DFT results

Calculations on SrCaMn2O6 in P4/mmm with r²SCAN (remark: not the ground state) yield a net magnetic moment μ of 0.6 Bohr magnetons per atom.

With r²SCAN, we obtain for orthorhombic SiPbN$_2$F$_2$ in #65 (under 7.5 GPa) (remark: doubtful) a N(E) within ~0.2 eV of E$_F$ of 0.048 states/eV per atom.

Calculations on CoIr3Si4 in Pm (on the lattice of CoNi3Si4) with PBEsol yield a mean nearest-neighbor separation of 2.254 Å and an average Ir-site bond length (10 nearest neighbors) of 2.486 Å.

With WC, we obtain for tetragonal Sr$_2$MnS$_4$ in #139 (ε$_{biax}$ = +1.2% in the (001) plane) a N(E) within ~0.2 eV of E$_F$ of 0.481 states/eV per atom, a spin polarisation in the vicinity of the Fermi level of 31.70 % and a maximum atom-resolved spin moment of 2.968 Bohr magnetons.

Calculations on Bi2Se3 in C2/c with GFN1-xTB (tight binding) yield an energy difference ΔE with respect to the R$\bar{3}$m phase of 58.86 meV/atom.

With LDA, we obtain for monoclinic Sn$_2$SiGe$_3$ in #8 (+1% [010] uniaxial strain) a computed band gap of 0.0 eV.

In experiments on unstrained LaHg2 (P6/mmm), the volume is 25.83 Å³/atom (diffraction). Calculations on LaHg2 in P6/mmm (-1% biaxial strain in the (0001) plane) with r²SCAN yield a mean atomic volume of 26 Å^3/atom.

With SevenNet-0 (machine-learned potential), we obtain for HfCrTiN3 in Imm2 an arithmetic mean of the Voigt and Reuss shear moduli of 84.39 GPa, a Hill-averaged Young's modulus of 228.6 GPa, a Poisson's ratio from the Hill-averaged bulk and shear moduli of 0.354, a v$_L$ (polycrystal) of 6.560 km s⁻¹, an aggregate shear-wave velocity V$_S$ of 3.117 km s⁻¹ and an elastic Debye temperature θ$_D$ of 481.2 K.